DFT results

We ran PBEsol on Cu2HgSnS2Te2 (C2) and found that its DOS within ~0.4 eV of EF is 0.139 states/eV per atom, its G_VRH is 21.56 GPa, its Hill Young's modulus EH is 57.88 GPa, its largest normal-mode wavenumber at the simulation cell's Brillouin-zone center is 304.2 cm-1, its polycrystalline Poisson's ratio ν (Hill average) is 0.342 and its longitudinal wave speed cL in a polycrystal is 3.745 km s⁻¹.
We ran PBEsol on Rb2CdThSe4 (P2/m) and found that its reciprocal of the direction-averaged inverse hole effective mass is 0.625 m0, its G_VRH is 14.70 GPa, its Hill Young's modulus EH is 38.69 GPa, its polycrystalline Poisson's ratio ν (Hill average) is 0.316 and its longitudinal wave speed cL in a polycrystal is 3.107 km s⁻¹.
We ran r²SCAN on SrCaO2 (P4/mmm) (at 8 GPa) and found that its ΔV/V is -6.447 %.
When Ti2Ru3Al (P4/mmm) (+3.6% biaxial strain parallel to (001), zero out-of-plane strain) is calculated with SevenNet-l3i5 (machine-learned potential), the lowest zone-center optical phonon frequency (negative if imaginary) is 88.95 cm-1.
When CaLa2ZrO6 (R3) is calculated with EV93, the average high-frequency dielectric constant is 4.372, the polarization-averaged long-wavelength refractive index is 2.091 and the refractive index difference ne − no is -0.070.
When γ-phosphorus(V) nitride (Imm2) (-1% uniaxial deformation along [100]) is calculated with PET-MAD-S 1.6 (machine-learned potential), the V/N is 9.3 A^3/atom. As measured, unstrained P3N5 (Imm2) has a volume of 9.25 Å³/atom (diffraction).
When CdI2-type tin(IV) selenide (+1.5% (0001) biaxial strain) is calculated with evGW0@r²SCAN, the calculated band gap Eg is 1.30 eV. In experiments on unstrained SnSe2 (CdI2 type (C6), P-3m1), the band gap is 1.0 eV (indirect).
When Hf2CoZnGe2 (P3m1) is calculated with r²SCAN, the V/N is 15.9 A^3/atom.
We ran PBEsol on caesium lithium sulphate (F-43m) and found that its average high-frequency dielectric constant is 2.370, its polarization-averaged long-wavelength refractive index is 1.540 and its refractive index difference ne − no is 0.000.
When TaNbMoP3 (R3) is calculated with TM, the V/N is 15.1 A^3/atom.
We ran PBEsol on Ta10MoW (C2/m) (+1.5% biaxial strain parallel to (001), zero out-of-plane strain) and found that its DOS within ~0.4 eV of EF is 1.159 states/eV per atom, its E(ε) − E(0) is 11.39 meV/atom and its average in-plane stress (σxx + σyy)/2 (tensile > 0) is 6.653 GPa.
We ran PBEsol on KMgAgTe2 (I-4m2) and found that its V/N is 29.7 A^3/atom.
When SrLaAu2P2 (P-3m1) is calculated with r²SCAN-L, the DOS within ~0.2 eV of EF is 0.367 states/eV per atom.
We ran HSE06 on Co3Ag2Ni3 (P3m1) and found that its calculated band gap Eg is 0.00 eV.
When V4Rh (C2/m) is calculated with LDA, the DOS within ~0.2 eV of EF is 0.860 states/eV per atom.
When ZnPd2In (Fm-3m) is calculated with HSE06, the lowest zone-center optical phonon frequency (negative if imaginary) is 111.4 cm-1.